DFT results

According to PET-OMAD-S (machine-learned potential), MgAg2In [Fm-3m] has an arithmetic mean of the Voigt and Reuss shear moduli of 16.08 GPa, a Young's modulus E in the Hill approximation of 45.03 GPa, a c11 of 77.52 GPa, a c12 of 74.56 GPa, a c44 of 46.70 GPa and a ν_H of 0.401.
At the PBEsol level, YLu3Ni4Sb4 [P-43m] shows an arithmetic mean of the Voigt and Reuss shear moduli of 66.18 GPa, a Young's modulus E in the Hill approximation of 164.1 GPa, a highest Gamma-point phonon wavenumber of the calculated cell of 218.6 cm⁻¹, a formation energy referenced to the F-43m phases of LuNiSb and YNiSb of 1.671 meV per atom, a ν_H of 0.240 and a polycrystalline longitudinal sound velocity of 4.566 km s⁻¹.
At the PBEsol level, CuAu-ordered Ga2PAs [P-4m2] (under biaxial strain of -1% in the (001) plane) shows an arithmetic mean of the Voigt and Reuss shear moduli of 48.15 GPa, a Young's modulus E in the Hill approximation of 120.7 GPa, a c11 of 156.6 GPa, a c12 of 29.69 GPa and a c13 of 57.50 GPa.
At the PBEsol level, zinc-blende GaSb [F-43m] shows an arithmetic mean of the Voigt and Reuss shear moduli of 30.79 GPa, a Young's modulus E in the Hill approximation of 77.08 GPa, a c11 of 80.91 GPa, a c12 of 37.14 GPa, a c44 of 38.70 GPa and a ν_H of 0.252. Experimentally, it has a shear modulus of 34 GPa (polycrystal, 298 K), a Young's modulus of 76 GPa (cubic, 298 K), a C11 of 89.7 GPa (302 K, ultrasonic pulse-echo), a C12 of 40 GPa, a C44 of 43.2 GPa (300 K) and a Poisson's ratio of 0.3 (sphalerite).
At the PET-MAD-S 1.6 (machine-learned potential) level, B2 RuTi shows an arithmetic mean of the Voigt and Reuss shear moduli of 102.9 GPa, a Young's modulus E in the Hill approximation of 256.1 GPa, a c11 of 390.6 GPa, a c12 of 55.44 GPa, a c44 of 73.41 GPa and a ν_H of 0.245.
According to PBEsol, Pb2CdTe3 [P-3m1] has an arithmetic mean of the Voigt and Reuss shear moduli of 19.34 GPa, a Young's modulus E in the Hill approximation of 51.17 GPa, a c11 of 72.25 GPa, a c12 of 32.51 GPa, a c13 of 39.56 GPa and a c33 of 65.56 GPa.
At the PET-OMAD-S (machine-learned potential) level, AlB2-type HfB2 [P6/mmm] shows an arithmetic mean of the Voigt and Reuss shear moduli of 207.8 GPa, a Young's modulus E in the Hill approximation of 477.1 GPa, a c11 of 538.1 GPa, a c12 of 47.72 GPa, a c13 of 127.0 GPa and a c33 of 364.3 GPa. When it is measured, the shear modulus is 228 GPa and the Young's modulus is 500 GPa (AlB2 type).
At the LDA level, LiF [Fm-3m] shows an arithmetic mean of the Voigt and Reuss shear moduli of 62.33 GPa, a Young's modulus E in the Hill approximation of 151.0 GPa, a c11 of 159.7 GPa, a c12 of 50.77 GPa and a c44 of 68.19 GPa. In experiments on LiF (Fm-3m), the shear modulus is 48.9 GPa (298 K, Hill average of single-crystal elastic constants, ultrasonic), the Young's modulus is 118.64 GPa (NaCl structure, polycrystal, 298 K, Voigt-Reuss-Hill average of single-crystal constants, from single-crystal elastic constants), the C11 is 111.2 GPa (single crystal, 300 K, adiabatic), the C12 is 42.4 GPa (NaCl structure, single crystal, adiabatic, extrapolated to 0 K) and the C44 is 63.5 GPa (cubic, single crystal, 298 K).
At the PET-MAD-S 1.6 (machine-learned potential) level, vacancy-ordered double perovskite Rb2PtCl6 [Fm-3m] (cell parameters taken from Cs2PtCl6) shows an arithmetic mean of the Voigt and Reuss shear moduli of 5.31 GPa, a Young's modulus E in the Hill approximation of 12.75 GPa, a c11 of 13.49 GPa, a c12 of 3.93 GPa, a c44 of 5.69 GPa and a ν_H of 0.201.
At the PET-OMAD-S (machine-learned potential) level, AlNbO4 [C2/c] shows an arithmetic mean of the Voigt and Reuss shear moduli of 97.28 GPa, a Young's modulus E in the Hill approximation of 254.8 GPa, a ν_H of 0.310, a polycrystalline longitudinal sound velocity of 8.084 km s⁻¹, a v_t (polycrystal) of 4.245 km s⁻¹ and a θ_D from the mean sound velocity of 669.0 K.
At the PET-OMAD-S (machine-learned potential) level, PbSnS2 [R-3m] shows an arithmetic mean of the Voigt and Reuss shear moduli of 25.76 GPa, a Young's modulus E in the Hill approximation of 66.74 GPa, a c11 of 88.45 GPa, a c12 of 28.31 GPa, a c13 of 46.28 GPa and a c33 of 71.06 GPa.
At the PBE level, rock-salt NaI shows an arithmetic mean of the Voigt and Reuss shear moduli of 8.31 GPa, a Young's modulus E in the Hill approximation of 21.07 GPa, a c11 of 29.48 GPa, a c12 of 7.88 GPa, a c44 of 6.97 GPa and a ν_H of 0.267. In the lab, NaI (Fm-3m) shows a shear modulus of 8.59 GPa, a Young's modulus of 22 GPa, a C11 of 30.07 GPa (300 K), a C12 of 9 GPa (cubic, single crystal, 298 K), a C44 of 7.37 GPa (single crystal, 293 K, ultrasonic) and a Poisson's ratio of 0.272 (NaCl structure, polycrystal, 298 K, Voigt-Reuss-Hill average of single-crystal constants, from single-crystal elastic constants).